Calculated properties

compound & symmetry & system & theory & mean atomic volume [A^3/atom] & lab value \\
\hline
hexagonal HfOsSi & P-62m & +1.2% uniaxial strain along [11-20] & PET-OMAD-S (machine-learned potential) & 15.5 & - \\
trigonal TiNbAlC & P-3m1 & - & optB88-vdW & 14.4 & - \\
orthorhombic Ti3GeO8 & Immm & - & SevenNet-l3i5 (machine-learned potential) & 10.5 & - \\
cubic sodium hydride & Fm-3m & -1.2% uniaxial strain along [001] & PBE+D3(BJ) & 13.1 & unstrained NaH (Fm-3m): volume = 14.53 Å³/atom (diffraction) \\